Computed values

compound	space group	case	theory	remark	result	experiment
GeP	-	sheet, two layers, turned 180°, P over Ge	HISS	-	theoretical band gap 1.60 eV	-
ScSeF	P4/nmm, no. 129	-	HSE06 hybrid DFT	-	hole conductivity effective mass (directional harmonic mean) 0.428 m0	-
ZrNb2Cd	P42/mmc, no. 131	-	r2SCAN+D3(BJ)-ATM	-	density of states within about 0.4 eV of the Fermi energy 1.105 states/eV per atom	-
Ta2Mo2CoIrRh2	Pmmm	1 + 1 superlattice	DFT (PBEsol)	-	V/N 14.5 A^3/atom	-
Mg2TaPt3	P4/mmm, no. 123	-	PET-MAD-S 1.6 (machine-learned potential)	-	C44 86.46 GPa; ν_VRH 0.275; polycrystalline longitudinal sound velocity 3.957 km/s; polycrystalline transverse sound velocity 2.204 km/s; θD from elastic constants 291.4 K	-
AuCu2S2	I4/mmm, no. 139	-	DFT (PBEsol)	-	density of states within about 0.4 eV of the Fermi energy 0.196 states/eV per atom	-
AlGaS2Te	Imm2, no. 44	periodic 1/1 multilayer	HSE06 hybrid DFT	-	median photon energy of the optical transitions 6.629 eV	-
layered lithium niobite	-	-	TASK	-	theoretical band gap 1.96 eV	-
HfZrTi2Te8	P21/m, no. 11	periodic 2/2 multilayer	r2SCAN+D3(BJ)	-	calculated density 6.663 g/cm^3; ⟨dNN⟩ 2.804 angstrom; a-axis lattice constant 6.724 angstrom; b-axis lattice constant 3.884 angstrom; lattice parameter c 26.45 angstrom; ∠(a, c) of the conventional cell 90.17 °	-
WNiRh	C2/m, no. 12	periodic 2/2 multilayer	r2SCAN meta-GGA	-	density of states within about 0.4 eV of the Fermi energy 0.670 states/eV per atom	-
CsScTe2	R-3m, no. 166	-	HSE06 hybrid DFT	-	CBM effective mass 0.51 m0	-
Mg2Zn2SSe3	Cm, no. 8	-	PET-OMAD-S (machine-learned potential)	-	V/N 23.4 A^3/atom	-
RbO	Cmce, no. 64	-	DFT (PBEsol)	-	median photon energy of the optical transitions 9.342 eV	-
TiTaWCo	F-43m, no. 216	-	r2SCAN meta-GGA	-	E_form -0.09 eV/atom	-
TaTiCo2	P4/mmm, no. 123	periodic 1/1 multilayer	DFT (PBEsol)	-	E_form -0.25 eV/atom	-
La2Ni4InPb	Pmm2, no. 25	periodic 1/1 multilayer	DFT (PBEsol)	-	E_form -0.40 eV/atom	-
HfZrRh2Pd2Ag2	Pmmm, no. 47	periodic 1/1 multilayer	r2SCAN meta-GGA	-	calculated density 11.62 g/cm^3; ⟨dNN⟩ 2.741 angstrom; a-axis lattice constant 4.047 angstrom; b-axis lattice constant 4.297 angstrom; lattice parameter c 7.429 angstrom; average distance from Zr to its 12 nearest neighbors 2.853 angstrom	-
BaSrCu6Si2	P-4m2, no. 115	periodic 1/1 multilayer	SevenNet-0 (machine-learned potential)	-	θD from elastic constants 255.7 K	-
CaMg2S3	P-3m1, no. 164	-	PET-OMat-S+D3(BJ) (machine-learned potential)	-	B0 75 GPa	-
VCrN	P31m, no. 157	periodic 1/1 multilayer	DFT-LDA	-	E_form -0.99 eV/atom	-
FrKAg2Te2	P-3m1	-	PET-MAD-S 1.6 (machine-learned potential)	-	V/N 35.6 A^3/atom	-
Ga2Se2Te	I41md	-	r2SCAN+rVV10	-	median photon energy of the optical transitions 5.160 eV	-
SnSeS	P3m1, no. 156	periodic 2/2 multilayer	PBEsol+D3(BJ)	doubtful: it relaxed to a cell whose proportions differ from the given one's by over 8%	theoretical band gap 0.31 eV	SnSeS (alloy, P-3m1): band gap 1.59 eV (nanostructure, diffuse reflectance)
LaPdGa2Ge	Imm2, no. 44	-	SCAN	doubtful: it includes the strain energy of another functional's geometry	E_form -0.81 eV/atom	-